Simulation summary

Formula & Symmetry & System & Functional & Result & observed \\
\hline
AlZr3Si2Se3 & Pmm2 & - & r²SCAN & volume 18.9 Å^3/atom & - \\
Cu4Al4PSe6I & F-43m & - & r2SCAN+rVV10 & area-averaged γ of the equilibrium crystal shape (ECS) 0.61 J m-2; percentage area of the main crystallographic form in the equilibrium habit 91 %; Wulff shape flatness 1; elongation of the equilibrium morphology 1; degree of sphericity of the equilibrium crystal habit 0.93; ΔEf (5 nm particle) -0.533 eV per atom & - \\
CoRu (001) & Pmma & - & RPBE & surface energy γ 2.32 J m-2 & - \\
InIr3Te2S3 & P212121 & - & r2SCAN+rVV10 & formation enthalpy -0.40 eV per atom & - \\
BaLa9Ge2S8 & R-3m & - & r²SCAN & E_surf for the lowest-energy termination of the most easily formed face 0.60 J m-2; work function of the most stable termination of the lowest-energy surface 2.00 eV & - \\
RbSc7Ta2B16O2 & R-3m & - & r2SCAN+rVV10 & formation enthalpy -1.19 eV per atom & - \\
LuPdSn & F-43m & - & r²SCAN & volume 23.1 Å^3/atom & - \\
KLaO2 & R-3m & - & r²SCAN & formation enthalpy -2.87 eV per atom & - \\
BAsO3 & P213 & - & r²SCAN & K0 7 GPa & - \\
BaBe4SnO7 & P63mc & - & r2SCAN+rVV10 & volume 9.4 Å^3/atom & - \\
Ca15YBiSi7O32 & Pm & - & a learned potential, on a structure that the potential relaxed and DFT didn't & MLIP formation energy (MLIP-relaxed structure, no DFT relaxation) -3.331 eV per atom; MLP-predicted formation energy with respect to competing phases for a structure relaxed by the MLP only, without DFT 42 meV per atom & - \\
Sr5Sc12TeSe24 & P-1 & - & HSEsol & net magnetic moment μ 0.00 μ_B/atom & - \\
Ge4TeSe3 & Pmn21 & - & HSE & computed smallest direct gap 0.96 eV; computed band gap in the presence of spin-orbit coupling 0.81 eV & - \\
Hf5BSb3 (10-10) & P63/mcm & - & r²SCAN & workfunction 4.09 eV & - \\
ordered CuNiTe2.5Se0.5 & Pmmn & - & r²SCAN & K0 61 GPa & - \\
GeV2O4 (001) & Fd-3m & slab: large & learned potential, on a structure that it relaxed and DFT didn't & hydrogen adsorption energy predicted by a machine-learning interatomic potential on a structure optimised by the potential rather than by DFT -0.48 eV & - \\
Ba3Nb32VO56 & Pm & - & HSE & computed band gap 0.74 eV & - \\
CdS2 & P-421m & - & HSE & computed band gap 2.27 eV & - \\
Hg (elemental mercury) & R-3m & (02-21) face & r²SCAN & surface energy γ 0.27 J m-2 & - \\
Ga4GeBiAs2 & Pmm2 & - & r²SCAN & net magnetic moment μ 0.00 μ_B/atom & - \\
TlAsO3 & R-3 & gap: HSE06 & the Bethe-Salpeter equation (on r2SCAN's bands, from HSE06's gap) & excitation energy of the lowest bright exciton (using the HSE06 band gap) 3.16 eV & - \\
HgCrO4 (mercuric chromate) & Cmcm & - & r²SCAN & volume 15.0 Å^3/atom & - \\
Na2CaNi & Cmcm & - & r²SCAN & formation enthalpy 0.00 eV per atom & - \\
zinc-blende gallium(III) arsenide & - & - & SCAN & volume 22.7 Å^3/atom & volume 22.59 Å³/atom (diffraction) \\